{"formula": "InSbTe3", "sg": "R3m", "xc": "PBE+D4", "remark": "doubtful: it includes the strain energy of another functional's geometry", "ΔEf [eV/atom]": -0.2}
{"formula": "ordered IrAl₀.₇₅Ga₀.₂₅", "sg": "Im3̄m", "xc": "DFT-PBEsol", "ΔEf [eV/atom]": -0.8}
{"formula": "TaAsP", "sg": "C2/m", "xc": "DFT-PBEsol", "ΔEf [eV/atom]": -0.6}
{"formula": "ordered Hf₀.₅Zr₀.₅STe", "sg": "Pm", "case": "two-dimensional structure, 1 layer", "xc": "optB88-vdW", "ΔEf [eV/atom]": -1.3}
{"formula": "YAl₃F₁₂", "sg": "Im3̄m", "xc": "MS2", "remark": "doubtful: it includes the strain energy of another functional's geometry", "ΔEf [eV/atom]": -3.5}
{"formula": "Bi2Sb4Se2Te7", "sg": "Cm", "case": "sheet, 1 layer", "xc": "PBE+D3", "remark": "doubtful: it includes the strain energy of another functional's geometry", "ΔEf [eV/atom]": -0.1}
{"formula": "ZrVCoSi₂", "sg": "I4̄m2", "xc": "DFT-PBEsol", "ΔEf [eV/atom]": -0.6}
{"formula": "FeB-type YPt", "sg": "Pnma", "measured": "formation enthalpy -208 kJ/mol, or -1.078 eV/atom (powder, direct synthesis calorimetry at 1473 K)", "xc": "PW91", "ΔEf [eV/atom]": -1.3}
{"formula": "Co3AlFe2", "sg": "P-3m1", "xc": "DFT-PBEsol", "remark": "doubtful: it includes the strain energy of another functional's geometry", "ΔEf [eV/atom]": -0.2}
{"formula": "CdP2", "sg": "I4122", "xc": "DFT (LDA)", "ΔEf [eV/atom]": -0.1}
{"formula": "TaSnTe₄", "sg": "P2/m", "xc": "vdW-DF-cx", "remark": "doubtful: it includes the strain energy of another functional's geometry", "ΔEf [eV/atom]": -0.2}
{"formula": "SnO2", "sg": "R32", "measured": "SnO2 (cassiterite, P42/mnm): formation enthalpy -581 kJ/mol, or -2.01 eV/atom (298 K)", "xc": "rSCAN", "remark": "doubtful: it includes the strain energy of another functional's geometry", "ΔEf [eV/atom]": -1.4}
{"formula": "YAl3N4", "sg": "Pmmm", "xc": "PBE+D2", "ΔEf [eV/atom]": -1.2}
{"formula": "ordered InP₀.₅As₀.₂₅Sb₀.₂₅", "sg": "Pm", "xc": "DFT (LDA)", "remark": "doubtful: it includes the strain energy of another functional's geometry", "ΔEf [eV/atom]": -0.1}
{"formula": "ordered W₀.₅Mo₀.₅N", "sg": "Imm2", "xc": "DFT-PBEsol", "remark": "doubtful: it includes the strain energy of another functional's geometry", "ΔEf [eV/atom]": -0.6}
{"formula": "Al₂Ru", "sg": "Fm3̄m", "xc": "PET-MAD-S 1.6 (machine-learned potential)", "ΔEf [eV/atom]": -0.3}
{"formula": "L12 Ni₃Fe", "sg": "Pm3̄m", "xc": "vdW-DF-cx", "remark": "doubtful: it includes the strain energy of another functional's geometry", "ΔEf [eV/atom]": -0.1}
{"formula": "ordered Sn₀.₅Ge₀.₂₅Si₀.₂₅O₂", "sg": "P1̄", "xc": "DFT-PBEsol", "ΔEf [eV/atom]": -1.9}
{"formula": "NiAs-type IrSn", "xc": "PET-OMat-S (machine-learned potential)", "ΔEf [eV/atom]": -0.2}
{"formula": "2H-vanadium disulfide", "case": "two-dimensional structure, 1 layer", "xc": "DFT (LDA)", "remark": "doubtful: it includes the strain energy of another functional's geometry", "ΔEf [eV/atom]": -1.1}
{"formula": "ordered Zn₀.₅Cd₀.₅Bi₂O₆", "sg": "Pm", "xc": "DFT-r2SCAN", "ΔEf [eV/atom]": -0.9}
{"formula": "TlGaGe₂Te₂", "sg": "R3m", "xc": "PET-MAD-S 1.6+D3(BJ) (machine-learned potential)", "ΔEf [eV/atom]": -0.2}
{"formula": "SrRuO3", "sg": "Pnma", "xc": "MACE-MPA-0 (machine-learned potential)", "ΔEf [eV/atom]": -1.9}
{"formula": "scheelite hafnium germanate", "xc": "DFT (LDA)", "remark": "doubtful: it includes the strain energy of another functional's geometry", "ΔEf [eV/atom]": -3.0}
{"formula": "ordered Na₀.₅Li₀.₅Ta₀.₇₅Nb₀.₂₅O₃", "sg": "R3", "xc": "MACE-MPA-0 (machine-learned potential)", "ΔEf [eV/atom]": -2.8}
{"formula": "CoNi₃Ge₂Si₂", "sg": "Pm", "xc": "DFT-PBE", "ΔEf [eV/atom]": -0.4}
{"formula": "Bi₂Sb₄Se₆Te₃", "sg": "C2/m", "case": "two-dimensional structure, 1 layer", "xc": "PBE+D3(BJ)", "ΔEf [eV/atom]": -0.2}
{"formula": "PtAu₃", "sg": "C2/m", "xc": "SevenNet-l3i5 (machine-learned potential)", "ΔEf [eV/atom]": 0.0}
{"formula": "Sr2NbTiO6", "sg": "P4/mmm", "xc": "r2SCAN+rVV10", "remark": "doubtful: it includes the strain energy of another functional's geometry", "ΔEf [eV/atom]": -3.4}
{"formula": "Ge2PBr", "sg": "Pmn21", "case": "sheet, 1 layer", "xc": "DFT-PBE", "remark": "doubtful: it includes the strain energy of another functional's geometry", "ΔEf [eV/atom]": -0.2}
{"formula": "InAlS3", "sg": "R32", "xc": "PET-MAD-S 1.6+D3(BJ) (machine-learned potential)", "ΔEf [eV/atom]": -1.0}
{"formula": "ordered InTe₀.₂₅Se₀.₆₂₅S₀.₁₂₅", "sg": "Pm", "case": "two-dimensional structure, 1 layer", "xc": "MACE-MPA-0+D3(BJ) (machine-learned potential)", "ΔEf [eV/atom]": -0.4}